First-principles data

ordered Si0.5Ge0.5O2 (I4_1md) | PET-OMAD-S (machine-learned potential) | volume: 9 Å³/atom
B2NP (P-4m2), +1% uniaxial strain along [001] | PBEsol | calculated smallest direct gap: 0.331 eV
wurtzite BAs (P63mc) | WC | hole mass (harmonic mean over directions): 0.288 m_e
HfTiGe (R3m) | PBEsol | density of states within about 0.2 eV of the Fermi level: 0.501 states/eV per atom | mean Fermi velocity: 2.332 10⁵ m/s
CaGa (Cmcm) | PET-OMAD-S (machine-learned potential) | bulk modulus: 37 GPa
vacancy-ordered double perovskite Cs2TiCl6, +1.6% biaxial strain in the (001) plane | PBEsol (remark: without LO-TO splitting) | top optical phonon: 331 cm-1
anatase TiO2 (I4_1/amd), at 1.5 GPa | PET-OMAD-S (machine-learned potential) (remark: without LO-TO splitting) | top optical phonon: 618 cm-1; vs measured: TiO2 (anatase, I41/amd) at ambient pressure: highest zone-centre phonon = 639 cm⁻¹ (powder, Raman)
InAl2PAs2 (I-4m2), +1.5% biaxial strain in the (001) plane | GFN1-xTB (tight binding) | volume: 23 Å³/atom
Li4Zn4AsP3 (P-43m) | HSE06 | calculated band gap: 1.6 eV
NiAl3 (P-6m2) | PET-OMAD-S (machine-learned potential) | volume: 14 Å³/atom
Pd2CuIn (P-6m2), on the lattice of Ag2CuIn | PBE | mean Fermi velocity: 5.583 10⁵ m/s
fluorite-type AuGa2, +1.2% uniaxial strain along [001] | PBEsol | calculated band gap: 0.0 eV; vs measured: unstrained AuGa2 (CaF2 type, Fm-3m): band gap = 0 eV (a metal, no gap)